Calculations on Zr2Ag [I4/mmm] with DFT (r2SCAN) yield a bulk modulus B of 108 GPa. Calculations on BaLaTi2O6 [Fm-3m] with r²SCAN+U yield a bulk modulus B of 188 GPa. With DFT (r2SCAN), we obtain for Re3PS3 [R-3] a bulk modulus B of 58 GPa. Calculations on Sr2CuO2Br2 [I4/mmm] with r²SCAN+rVV10 yield a bulk modulus B of 45 GPa. With DFT (r2SCAN), we obtain for Y3Au7In2 [P-3m1] a bulk modulus B of 104 GPa. With DFT (r2SCAN), we obtain for LiRhSi [Pnma] (no spin) a bulk modulus B of 118 GPa. With DFT (PBE), we obtain for HfTi5Sb2 [P-4m2] a bulk modulus B of 117 GPa. Calculations on MgAu3 [Pm-3m] with DFT (r2SCAN) yield a bulk modulus B of 126 GPa. When MoB2 (R-3m) is measured, the bulk modulus is 314 GPa (powder, synchrotron XRD in diamond anvil cell to 24.1 GPa). With DFT (r2SCAN), we obtain for MoB2 (molybdenum diboride) [P6_3/mmc] (no spin) a bulk modulus B of 295 GPa. Calculations on VCr2B2 [Pmma] with DFT (r2SCAN) yield a bulk modulus B of 211 GPa. Calculations on Lu2ZnPtO6 [P2_1/c] with DFT (r2SCAN) yield a bulk modulus B of 185 GPa. With r²SCAN+rVV10, we obtain for RbCoSn3 [P6_3/mmc] a bulk modulus B of 19 GPa. With DFT (r2SCAN), we obtain for Rb3(SO4)F [P-43m] a bulk modulus B of 31 GPa. Calculations on Ti2B2C [R-3m] with DFT (PBE) yield a bulk modulus B of 249 GPa. Calculations on LuScIr6B4 [P6/mmm] with DFT (r2SCAN) yield a bulk modulus B of 271 GPa. Calculations on SrPb3Mn4O4(BO3)4 [Pm] with r²SCAN+U yield a bulk modulus B of 91 GPa.